Simulation summary

Compound	Space group	System	measured	Method	Remark	Volume [Å³ per atom]
ordered InSi$_{0.5}$Ge$_{0.5}$O$_{3}$	P31m	-	-	r2SCAN+D3(BJ)-ATM	-	14.0
KTaO$_{3}$	Cmmm	-	KTaO3 (Pm-3m): volume = 12.69 Å³/atom (298 K, diffraction)	PBEsol	-	13.3
ordered TiS$_{0.5}$Se$_{0.5}$Te	P3m1	-	-	r2SCAN+D3(BJ)	-	23.9
LaH$_{2}$Br	R$\bar{3}$m	-	-	r2SCAN+D3(BJ)	-	18.6
Nb$_{4}$Pd	C2/m	-	-	r2SCAN	-	17.3
α-Bi$_{2}$O$_{3}$	-	-	volume = 16.47 Å³/atom (diffraction)	CHGNet 0.3.0+D3(BJ) (machine-learned potential)	doubtful: it relaxed to a cell whose proportions differ from the given one's by over 8%	16.1
AgSb3S6	C2/m	-	-	HISS	-	23.7
AuPO$_{4}$	C2/c	-	-	WC	-	14.7
B1 ZnO	-	under uniaxial strain of -1% in the [001] direction	unstrained ZnO (P63mc): volume = 11.90 Å³/atom (298 K, diffraction)	PBEsol	-	9.7
LaCo$_{2}$NiCu$_{2}$	Cccm	-	-	PBEsol	-	14.1
Sc$_{2}$CuAgSn$_{2}$S$_{6}$	Cm	-	-	r2SCAN	-	21.7
CaTaGe	P4/nmm	-	-	PBEsol	-	21.4
BeZnSe$_{2}$	Pmc2$_{1}$	-	-	r2SCAN	-	19.9
tetragonal Au2MgMnN2Ni4	I4/mmm	-	-	HSE06	not the ground state; doubtful	12.1
La$_{2}$CuC	Immm	-	-	MACE-MPA-0 (machine-learned potential)	-	25.3
TaNb3Ni2	Amm2	-1.6% biaxial strain in the (100) plane	-	HISS	-	15.1
LaY$_{5}$Sc$_{2}$O$_{12}$	P1	-	-	PBEsol	-	14.2
LaBr$_{2}$	R3m	(0001) in-plane biaxial strain of +1.2%	unstrained LaBr2 (P63/mmc): volume = 33.71 Å³/atom (diffraction)	HSE06+D3(BJ)	-	32.2
GaAlTe$_{3}$	R32	-	-	PET-OMAD-S (machine-learned potential)	-	26.9
ordered Mg$_{0.25}$Hg$_{0.75}$Te	I$\bar{4}$2m	-	-	optB88-vdW	-	36.0
CaCu4Sb2	R-3m	-	-	PBEsol	-	17.8
NaAlZrO$_{4}$	I$\bar{4}$	-	-	MACE-MPA-0 (machine-learned potential)	-	17.2
CuY$_{3}$N	Pm$\bar{3}$m	-	-	HSEsol	-	20.8
Ba$_{2}$V$_{2}$Se$_{2}$OF$_{2}$	I4/mmm	under uniaxial strain of +1.5% in the [100] direction	-	BEEF-vdW	not the ground state	19.8
BaZnSi$_{3}$	I$\bar{4}$m2	-	-	LDA	-	19.6
ordered Ba$_{0.5}$Sr$_{0.5}$Si$_{2}$	F$\bar{4}$3m	-	-	AM05	-	22.6
In2SeBr4	I4/mmm	-	-	r2SCAN	-	34.9
Hf$_{2}$Ti$_{2}$In	Immm	-	-	HSE06	-	20.2
ordered Mg$_{0.2}$Hg$_{0.4}$Zn$_{0.4}$Se	I$\bar{4}$m2	-	-	PBEsol	-	25.6
cubic InP	F$\bar{4}$3m	under uniaxial strain of +1.6% in the [110] direction	unstrained InP (F-43m): volume = 25.41 Å³/atom (diffraction)	OFR2	-	25.6
LT-TiPtGe	-	-	-	MACE-MPA-0 (machine-learned potential)	-	18.0
Na2CdGeS4	I-42m	-	-	r2SCAN	-	21.3